Computed values

Zn6SeSTe4 [No. 143] was studied in TPSS, where its hole mass (harmonic mean over directions) equals 0.261 m_e.

Measurements on Na2SeO4 (Fddd) find a volume of 13.94 Å³/atom (diffraction). Within GGA-PBE, Na2SeO4 [No. 70] is found to have a volume of 14.6 Å³/atom.

TiTaSiGe [Pmmm] (+2% biaxial strain in the (001) plane, other dimensions held) was studied in GGA-PBE, where its mean distance to the nearest neighbour equals 2.628 Å, its shortest distance from Ti to its first shell of neighbours equals 2.611 Å and its longest distance from Ti to its first shell of neighbours equals 2.616 Å.

Within GGA-PBE, Li2H2SbCl [No. 6] is found to have an electron effective mass of 0.09 m_e.

PdNi3Ag2Sn2 [Pm] (+1.5% biaxial strain in the (010) plane) was studied in revPBE, where its density of states within about 0.2 eV of the Fermi level equals 0.628 states/eV per atom, its energy relative to the unstrained cell equals 3.049 meV/atom and its mean in-plane stress, positive in tension equals 2.010 GPa.

Within BLYP, SrBi2O6 [No. 162] (+1.5% uniaxial strain along [0001]) (remark: without LO-TO splitting) is found to have a highest zone-center phonon of 495 cm-1.

Ge2InGaTe5 [No. 156] (at 1 GPa) was studied in rVV10, where its change in volume equals -2.620 %.

When LiCl (P63mc) is measured, a = 3.852, c = 6.118 Å (film, 223 K, powder X-ray diffraction). When unstrained LiCl (rock salt, Fm-3m) is measured, the density is 2.068 g/cm³ (295 K, X-ray density). Within GGA-PBE, LiCl [P63mc] (+1.6% uniaxial strain along [0001]) is found to have a lattice constant a of 3.904 Å, a lattice constant c of 6.378 Å, a density of 1.672 g/cm³, a mean distance to the nearest neighbour of 2.387 Å, a shortest distance from Li to its first shell of neighbours of 2.387 Å and a longest distance from Li to its first shell of neighbours of 2.403 Å.